AgPdZr2F11 (C2/m): theory against experiment

Volume: measured: 15.31 Å³/atom (diffraction) | calculated: r2SCAN 15.51 Å³/atom